According to HSE06, Au15Pt (P-6m2) has a computed band gap E_g of 0.00 eV.

According to HISS, La3CuZrS7 (P63) (+1.2% biaxial strain in the (10-10) plane) has a computed band gap E_g of 3.22 eV.

At the RS-DDH level, Ca3In2O6 (I4/mmm) (at 6 GPa) shows a computed band gap E_g of 3.26 eV.

Measurements on unstrained GaS (2H beta layered hexagonal, P63/mmc) find a band gap of 2.58 eV (300 K, optical absorption). According to HSE06+D3, beta-gallium(II) sulfide (P6_3/mmc) (+2.25% shear strain between [11-20] and [1-100]) has a computed band gap E_g of 2.45 eV.

At the N12 level, Cu2ZrS3 (Cc) shows a computed band gap E_g of 0.88 eV.

At the HSEsol level, AsCu3S2Se2 (Fmm2) (+2.4% biaxial strain in the (100) plane) shows a computed band gap E_g of 0.00 eV.

At the r2SCAN level, AlCu3Ni (I4mm) (at 2.5 GPa) shows a computed band gap E_g of 0.00 eV.

At the r²SCAN-L level, Ni5LiP (P4/mmm) shows a computed band gap E_g of 0.00 eV.

According to SCAN, InHgGaF6 (P312) has a computed band gap E_g of 1.48 eV.

At the HSE06+D3 level, ordered In0.75Ga0.25Te0.25Se0.75 (R3m) shows a computed band gap E_g of 0.89 eV.

At the LDA level, Br2Cl2Ge (C2/c) (at 1.5 GPa) shows a computed band gap E_g of 2.99 eV.

Experimentally, GeMn3 (phase not stated) has a band gap of 0 eV (a metal, no gap). At the SOGGA level, GeMn3 (P6_3/mmc) shows a computed band gap E_g of 0.00 eV.

In experiments on C40H24S2 (P-1), the optical gap is 1.81 eV (film, UV-vis absorption onset). According to LDA, C40H24S2 (P-1) (at 2 GPa) has a computed band gap E_g of 0.60 eV.

According to LDA, C6H4S4 (P-1) (at 1 GPa) has a computed band gap E_g of 1.41 eV.

As measured, WS2 (P63/mmc) has a band gap of 1.35 eV (layer-type). According to LDA+SOC, 2H-tungsten disulphide has a computed band gap E_g of 1.00 eV.

According to HSE06+D3(BJ), Pt3Se7TeZr (P3m1) (+3% uniaxial strain along [11-20]) has a computed band gap E_g of 0.00 eV.